SrTiO3 (space group R3m) by rigid-ion Morse (force field) (remark: doubtful) -> longitudinal speed of sound in a polycrystal 7.677 km/s, transverse speed of sound in a polycrystal 4.370 km/s, elastic Debye temperature 630.4 K; vs expt.: SrTiO3 (Pm-3m): Debye temperature = 433 K (oxygen-deficient, n-type); SrTiO3 (perovskite, Pm-3m): longitudinal speed of sound = 8.029 km/s (298 K, Hill average of single-crystal elastic constants, ultrasonic pulse), transverse speed of sound = 4.778 km/s (298 K, Hill average of single-crystal elastic constants, ultrasonic pulse)
BaMgS2 (space group Pnma), (100) surface plane, d_slab = 14.3 Å by r2SCAN+SOC -> electron affinity 3.67 eV
Pb3O4 (space group P42/mbc) by DFT-r2SCAN -> lattice constant a 8.903 Å, lattice constant c 6.629 Å; vs expt.: a = 8.811, c = 6.563 Å (minium, tetragonal, 298 K, neutron powder diffraction)
HfTi5In6 (space group Immm), neutral vacancy on the In sublattice (next to 2 Hf, 4 In and 6 Ti), calculated in a cell of 36 atoms by DFT-r2SCAN -> density of states within about 0.4 eV of the Fermi level 0.801 states/eV per atom
SrCa2NSb (space group P4/mmm) by DFT-r2SCAN -> bulk modulus 58 GPa
HfZrS3Te (space group P2/m), Nb at the Hf position (4-fold site), 1 of 4 replaced by r2SCAN+D3(BJ)-ATM (remark: doubtful) -> net spin moment of the cell 0.250 μB, largest spin moment on one atom 0.223 μB
TaNbRu3 (space group Cmcm) by vdW-DF-cx -> density of states within about 0.4 eV of the Fermi level 0.723 states/eV per atom
TiNi2 (space group P63/mmc), (10-10) surface plane, d_slab = 8.1 Å by DFT-PBEsol -> work function 4.24 eV
K2VBr6 (space group Fm-3m), (111) surface plane, d_slab = 5.9 Å by BEEF-vdW -> density of states within about 0.2 eV of the Fermi level 0.611 states/eV per atom, spin polarisation near the Fermi level 100 %, largest spin moment on one atom 1.102 μB
Pb3Sn2S2Te3 (space group Cm), (010) surface plane, d_slab = 4.4 Å by DFT-PBEsol -> surface energy 0.25 J/m2
beryllium diphosphide (space group P21/c), (100) surface plane, d_slab = 7.9 Å by r2SCAN+D3(BJ)-ATM -> surface energy 0.93 J/m2
BaCu (space group R-3m), (11-20) surface, 8.7 Å film by DFT-r2SCAN -> work function 2.45 eV; vs expt.: BaCu (P63/mmc): work function = 2.5 eV
InAl8 (space group I4/mmm), neutral In-on-Al antisite (next to 11 Al and 1 In), 27-site supercell, μ_Al at the Al-rich limit by DFT (LDA) (remark: doubtful: it includes the strain energy of another functional's geometry) -> formation energy -0.07 eV
Ti6PdIn (space group Pm-3), neutral Ti-on-Pd antisite, calculated in a cell of 32 atoms by DFT-r2SCAN -> mean outward shift of the defect site's first shell of neighbours 0.005 Å, largest shift of a host atom 0.062 Å
Ti5TaN6 (space group C2/m) by vdW-DF-cx (remark: doubtful: it includes the strain energy of another functional's geometry) -> formation energy -2.09 eV/atom
Hg4SeS3 (space group Pm) by DFT (LDA) -> theoretical band gap 1.01 eV
Co3AgCu2 (space group P3m1), (11-20) surface, 5.1 Å film by optB88-vdW -> work function 4.21 eV
Ca4In2O (space group I41/amd), (001) surface, 13.7 Å film by DFT-PBEsol -> density of states within about 0.2 eV of the Fermi level 0.749 states/eV per atom
Mg3MoN3 (space group Cmcm), (001) surface plane, d_slab = 8.9 Å by DFT-r2SCAN -> mean distance to the nearest neighbour 2.008 Å, distance between the film's outermost nuclei 6.904 Å, shortest distance between two atoms 1.851 Å
RuPtNiAl3 (space group P4mm), (110) surface plane, d_slab = 4.3 Å by PET-OMat-S (machine-learned potential) -> surface energy 1.64 J/m2
CaTcF6 (space group Fm-3m), neutral Tc vacancy, 32-atom cell by DFT-r2SCAN (remark: doubtful: the average over energy may be far from the value at the Fermi level itself, and can even change the other way) -> density of states within about 0.4 eV of the Fermi level 1.309 states/eV per atom
V3Ir5 (space group Amm2) by DFT-r2SCAN -> lattice constant a 4.331 Å, lattice constant b 5.433 Å, lattice constant c 9.328 Å, density 16.86 g/cm³, mean distance to the nearest neighbour 2.640 Å, mean distance from V to its 12 nearest neighbours 2.685 Å
Au6AgIn2 (space group P42/mnm) by vdW-DF-cx -> density of states within about 0.4 eV of the Fermi level 0.257 states/eV per atom
Cd3InGaO6 (space group R3m) by DFT-PBEsol -> formation energy -1.34 eV/atom